Q: What does SevenNet-0 (machine-learned potential) give for CSi₅ [P-6m2, hexagonal] (+1% biaxial strain in the (0001) plane)?
A: The volume per atom is 16.6 Å³ per atom.

Task: estimate the WC result for B₂AsSb [P-4m2, tetragonal] (+1% biaxial strain in the (001) plane).
Answer: volume per atom 16.3 Å³ per atom

Task: estimate the PBE+U result for MnHgTe₂ [Cm, monoclinic].
Answer: volume per atom 35.2 Å³ per atom

Task: estimate the DFT (PBEsol) result for B20 CoSi [P213].
Answer: volume per atom 10.5 Å³ per atom

Task: estimate the DFT (PBEsol) result for Ta₂LiAgS₆ [Cmmm, orthorhombic] (at 3 GPa).
Answer: volume per atom 18.8 Å³ per atom

Q: What does PET-MAD-S 1.6 (machine-learned potential) give for theta-tantalum mononitride (-4.5% biaxial strain in the (0001) plane)?
A: The volume per atom is 9.9 Å³ per atom.
Experiment gives unstrained TaN (P-6m2) a volume of 10.78 Å³/atom (diffraction).

Q: What does PET-MAD-S 1.6 (machine-learned potential) give for ZrSi₃C₄ [Pm, monoclinic] (at 3 GPa)?
A: The volume per atom is 12.6 Å³ per atom.

Q: What does EAM (force field) give for NiPtFe₆ [P4/mmm, tetragonal] (remark: doubtful: it relaxed to a cell whose proportions differ from the given one's by over 8%)?
A: The volume per atom is 11.5 Å³ per atom.

Q: What does DFT (PBE) give for AlPO4 [I-4]?
A: The volume per atom is 15.8 Å³ per atom.
Measurements on AlPO4 (P3221) find a volume of 12.88 Å³/atom (298 K, diffraction).

Task: estimate the PET-OMAD-S (machine-learned potential) result for pseudobrookite-type magnesium dititanate (-1% biaxial strain in the (100) plane).
Answer: volume per atom 11.2 Å³ per atom
In experiments on unstrained MgTi2O5 (Cmcm), the volume is 11.37 Å³/atom (diffraction).

Q: What does DFT-LDA give for AlScYN₃ [I4mm, tetragonal]?
A: The volume per atom is 11.4 Å³ per atom.

Q: What does DFT (PBEsol) give for IrCoRu₂Si₈ [R3m, rhombohedral]?
A: The volume per atom is 14.3 Å³ per atom.

Q: What does DFT (PBE) give for B1 lanthanum monotelluride?
A: The volume per atom is 34.1 Å³ per atom.
In experiments on it, the volume is 33.22 Å³/atom (diffraction).

Task: estimate the DFT (PBE) result for Pb2HfTiO6 [Amm2].
Answer: volume per atom 13.8 Å³ per atom

Q: What does DFT (PBE) give for palladium (Pd)?
A: The volume per atom is 15.5 Å³ per atom.
Experimentally, it has a volume of 14.75 Å³/atom (diffraction).

Task: estimate the r2SCAN meta-GGA result for ordered Hf₀.₅Zr₀.₅O₂ [P-4m2, tetragonal] (at 4 GPa).
Answer: volume per atom 10.9 Å³ per atom

Task: estimate the DFT (PBE) result for rock-salt yttrium monosulphide.
Answer: volume per atom 21.1 Å³ per atom
When it is measured, the volume is 20.65 Å³/atom (diffraction).

Task: estimate the MACE-MPA-0 (machine-learned potential) result for Ru₂PbSrO₆ [I-42m, tetragonal] (-1% biaxial strain in the (110) plane).
Answer: volume per atom 12.6 Å³ per atom

Q: What does PET-OMat-S (machine-learned potential) give for SnAgNaBaSe₄ [C2, monoclinic] (at 2 GPa)?
A: The volume per atom is 28.3 Å³ per atom.

Q: What does DFT (PBE) give for Ga₃As₂Sb [Imm2, orthorhombic]?
A: The volume per atom is 25.8 Å³ per atom.

Q: What does PET-OMat-S (machine-learned potential) give for CoFe₃B₄ [Pm, monoclinic] (+1.5% uniaxial strain along [010])?
A: The volume per atom is 7.9 Å³ per atom.

Task: estimate the r2SCAN meta-GGA result for Si₅C₃Ge₂ [I-4m2, tetragonal] (-1.5% biaxial strain in the (001) plane).
Answer: volume per atom 13.7 Å³ per atom

Task: estimate the SevenNet-0+D3(BJ) (machine-learned potential) result for LuAlO3 [I4/mcm].
Answer: volume per atom 9.8 Å³ per atom

Task: estimate the DFT (PBE) result for SrNiOS [Pmmm].
Answer: volume per atom 18.2 Å³ per atom

Task: estimate the DFT-LDA result for Na₂H₂OS [Pm, monoclinic] (+0.8% uniaxial strain along [001]).
Answer: volume per atom 13.0 Å³ per atom

Q: What does DFT-LDA give for Al₅Zn₂Cu₃ [Cm, monoclinic] (+2.4% uniaxial strain along [001])?
A: The volume per atom is 14.1 Å³ per atom.

Task: estimate the GFN1-xTB (tight binding) result for Si2CGe [R3m] (+0.5% biaxial strain in the (0001) plane).
Answer: volume per atom 16.7 Å³ per atom

Task: estimate the PBE+D3(BJ) result for ReMoS₄ [P-6m2, hexagonal].
Answer: volume per atom 17.0 Å³ per atom

Task: estimate the DFT-LDA result for NbS₂Cl₂ [C2/m, monoclinic] (-0.8% uniaxial strain along [100]).
Answer: volume per atom 20.0 Å³ per atom
In the lab, unstrained NbS2Cl2 (C2/m) shows a volume of 21.75 Å³/atom (diffraction).

Q: What does DFT (PBE) give for ordered In₀.₅Ga₀.₂₅Al₀.₂₅O [P-31m, trigonal] (-1.5% biaxial strain in the (0001) plane)?
A: The volume per atom is 12.4 Å³ per atom.

Task: estimate the DFT (PBE) result for BaZrSb6 [C2/m] (+2.4% biaxial strain in the (001) plane).
Answer: volume per atom 33.0 Å³ per atom

Q: What does SevenNet-l3i5+D3(BJ) (machine-learned potential) give for HfPbSc₂O₆ [R-3, rhombohedral] (at 3 GPa)?
A: The volume per atom is 14.0 Å³ per atom.